DFT (PBEsol) run on CaB₆ (Pm3̄m) finished: volume = 10.1 Å³ per atom; vs observed: volume 10.17 Å³/atom (diffraction)
DFT (PBEsol) run on SnBeS₂ (P4̄m2), keeping the BeZnS₂ lattice finished: calculated band gap = 0.00 eV
GFN1-xTB (tight binding) run on CaF2-type CoSi₂ finished: volume = 13.7 Å³ per atom; vs observed: volume 12.87 Å³/atom (diffraction)
MACE-MPA-0 (machine-learned potential) run on GaTi₂ (P6₃/mmc), biaxially strained by -4.5% in the (0001) plane, cell otherwise fixed finished: energy relative to the unstrained cell = 84.74 meV/atom, mean in-plane stress, positive in tension = -20.76 GPa
DFT (PBEsol) run on cubic ReO₃, under uniaxial strain of -0.75% in the [110] direction finished: phonon-limited resistivity at 300 K = 4.8 μΩ cm; vs observed: unstrained ReO3 (Pm-3m): resistivity 10 μΩ cm (300 K)
r2SCAN meta-GGA run on zinc-blende Si₀.₅Ge₀.₅ (F4̄3m), (001) plane strained biaxially by -1% finished: volume = 21.0 Å³ per atom
WC run on Cu₂TaTi (P4/mmm) finished: magnetic moment = 0.10 μB per atom
DFT (PBE) run on Li2CN2 (I4/mmm) finished: hole mass (harmonic mean over directions) = 1.154 m_e